{"formula": "ZnMnS₂", "sg": "Cm, #8", "case": "+1% biaxial strain in the (010) plane", "xc": "HSE06", "net magnetic moment [μB per atom]": 0.0}
{"formula": "Fe₂Mn", "sg": "P-3m1, #164", "case": "-0.75% biaxial strain in the (10-10) plane", "xc": "revTPSS", "net magnetic moment [μB per atom]": 1.8}
{"formula": "W2TiReS8", "sg": "P3m1", "xc": "PBE+D3(BJ)", "net magnetic moment [μB per atom]": 0.0}
{"formula": "Cu5Co3", "sg": "P-6m2", "xc": "r²SCAN", "net magnetic moment [μB per atom]": 0.7}
{"formula": "LiFeO₂ (lithium iron(III) oxide)", "sg": "P6₃mc, #186", "case": "+1.5% biaxial strain in the (0001) plane", "xc": "PBE", "remark": "not the ground state", "net magnetic moment [μB per atom]": 1.2}
{"formula": "Ni₂Pt", "sg": "I4/mmm, #139", "case": "-0.8% uniaxial strain along [110]", "xc": "PBE", "net magnetic moment [μB per atom]": 0.6}
{"formula": "V2Te3", "sg": "R-3", "case": "+1% biaxial strain in the (0001) plane", "xc": "LDA", "net magnetic moment [μB per atom]": 0.8}
{"formula": "CuTiF₆ (copper(II) hexafluorotitanate)", "sg": "P-1, #2", "case": "on the lattice of CuSnF6", "xc": "HSEsol", "net magnetic moment [μB per atom]": 0.1}
{"formula": "LuMnNi4In2", "sg": "R-3m", "case": "+1.6% biaxial strain in the (0001) plane", "xc": "PBE", "net magnetic moment [μB per atom]": 0.5}
{"formula": "Ni₄FeLa", "sg": "P-6m2, #187", "case": "+2.4% biaxial strain in the (11-20) plane, other dimensions held", "xc": "LDA", "net magnetic moment [μB per atom]": 0.7}
{"formula": "RuCoAl", "sg": "Cmcm", "xc": "PBE", "net magnetic moment [μB per atom]": 0.7}
{"formula": "RuTiPb₂O₆", "sg": "Pmm2, #25", "xc": "PBE", "net magnetic moment [μB per atom]": 0.1}
{"formula": "tetrataenite (FeNi)", "case": "at 3 GPa", "xc": "PBEsol", "net magnetic moment [μB per atom]": 1.6, "experiment": "Fe0.5Ni0.5 (alloy, Fm-3m) at ambient pressure: saturation moment per atom = 1.69 μB (experimental value quoted from Swartzendruber et al.)"}
{"formula": "FeMnBi₂O₆", "sg": "R3, #146", "case": "+3% biaxial strain in the (0001) plane", "xc": "LDA", "net magnetic moment [μB per atom]": 0.7}
{"formula": "CuPtCo", "sg": "P3m1, #156", "xc": "optB88-vdW", "remark": "not the ground state", "net magnetic moment [μB per atom]": 0.0}
{"formula": "Mn₂Na₂AsSb", "sg": "P4mm, #99", "case": "-2.25% biaxial strain in the (001) plane", "xc": "RPBE", "net magnetic moment [μB per atom]": 0.0}